Computed values

ordered Cd0.375Hg0.375Zn0.25Se (Cmm2, no. 35), (001) biaxial strain, ε = +1.6%; GGA-PBEsol; maximum distance from Zn to its first-shell neighbors: 2.469 Å; strain perpendicular to the (001) plane: -2.314 %
fluorite-type LaH2 (Fm-3m), started as I4/mmm; PBE+D4; calculated bandgap energy: 0.0 eV; vs experiment: band gap 0 eV (a metal, no gap)
hexagonal diamond silicon, uniaxially strained by +2.4% along [1-100], zero transverse strain; modified Tersoff (force field); E_strain: 6.955 meV atom⁻¹; axial stress under uniaxial loading (tensile positive): 4.551 GPa
MgTe (magnesium telluride) (Fm-3m, no. 225); r²SCAN; B0: 51 GPa
MnSbO3 (R3m), -3% biaxial strain in the (0001) plane; GGA-PBEsol; magnetization M: 0.8 μ_B/atom
CsCl-type LiAu (Pm-3m, no. 221); r²SCAN; density of states N(E) averaged over approximately EF ± 0.2 eV: 0.218 states/eV per atom; mean Fermi speed: 9.630 10⁵ m/s
Sn5MgO6 (P4mm), +1.6% biaxial strain in the (001) plane; LDA; harmonic mean of the directional hole effective masses: 1.556 m₀; E_strain: 4.505 meV atom⁻¹; half-trace of the in-plane stress tensor (compression negative): 2.638 GPa
TiGe3O8 (C2/m, no. 12), (010) biaxial strain, ε = +2%; GGA-PBEsol; electron band mass: 1.15 m₀
ordered Zr0.75Hf0.25O2 (Pmm2, no. 25), +3% uniaxial strain parallel to [001]; r²SCAN; volume: 11 Å³/atom
SrH4O3 (Pmc2_1, no. 26), +1.6% (100) biaxial strain, out-of-plane dimension fixed; PET-OMat-S+D3(BJ) (machine-learned potential); E_strain: 1.457 meV atom⁻¹; half-trace of the in-plane stress tensor (compression negative): 1.508 GPa
Al3Mn6TaAs3 (P-6m2, no. 187); LDA; density of states N(E) averaged over approximately EF ± 0.4 eV: 0.819 states/eV per atom; spin polarization near EF: 14.29 %; maximum local spin moment: 1.719 μB
Ru3Sb4 (C2/m, no. 12), +2.25% uniaxial strain parallel to [010]; PET-OMAD-S (machine-learned potential); volume: 20 Å³/atom
TaVTe2 (R-3m); SevenNet-l3i5 (machine-learned potential) (remark: doubtful: it relaxed to a cell whose proportions differ from the given one's by over 8%); elastic constant C44: 18.94 GPa; νH: 0.414; longitudinal sound velocity vl (polycrystalline): 3.687 km s⁻¹; aggregate shear-wave velocity VS: 1.415 km s⁻¹; elastic Debye temperature θD: 169.0 K
hcp cadmium; PET-MAD-S 1.6 (machine-learned potential); volume: 22 Å³/atom; vs experiment: volume 21.59 Å³/atom (diffraction)
ordered SnS0.25Se0.75 (Cc, no. 9); HSE (remark: doubtful: the step to a band edge, which was taken from another method's bands, may not hold here); calculated bandgap energy: 0.0 eV; vs experiment: SnS0.25Se0.75 (alloy, Pnma): band gap 0.99 eV (77 K)
Pr2O3 (praseodymium(III) oxide) (P-3m1, no. 164), -0.5% uniaxial strain parallel to [0001]; GGA-PBEsol; volume: 14 Å³/atom; vs experiment: unstrained Pr2O3 (P321): volume 15.40 Å³/atom (diffraction)
PbSi7 (I-42m, no. 121); GGA-PBE; G_VRH: 50.67 GPa; Hill-averaged Young's modulus: 124.0 GPa; elastic constant C11: 125.7 GPa; elastic constant C12: 49.24 GPa; elastic constant C13: 49.73 GPa; elastic constant C33: 125.7 GPa
SnSi3 (P-4m2), -1.5% biaxial strain in the (001) plane; GFN1-xTB (tight binding); E_strain: 3.541 meV atom⁻¹; half-trace of the in-plane stress tensor (compression negative): -1.613 GPa
ordered MnPS1.5Se1.5 (Cm, no. 8), -1.5% (001) biaxial strain, out-of-plane dimension fixed; LDA+U; maximum local spin moment: 4.271 μB; vs experiment: unstrained MnPS1.5Se1.5 (alloy, layered rhombohedral, MnPSe3 type, R-3): ordered moment 4.37 μB (for Mn, 15 K, neutron magnetic PDF)
ordered Ga0.5Al0.5P (Pmn2_1, no. 31); GFN1-xTB (tight binding); B0: 69 GPa
Al2InP3 (Imm2, no. 44); GGA-PBEsol; volume: 22 Å³/atom
Ti6FeLi5O16 (Pm, no. 6); r²SCAN; magnetization M: 0.2 μ_B/atom
K2AgSbBr6 (Fm-3m), at 3 GPa; SevenNet-l3i5 (machine-learned potential); volume: 32 Å³/atom
HgMg2SeTe2 (I-4m2, no. 119); GGA-PBEsol; wavenumber of the lowest-lying optical phonon at the Brillouin zone centre (negative if imaginary): 28.61 cm^-1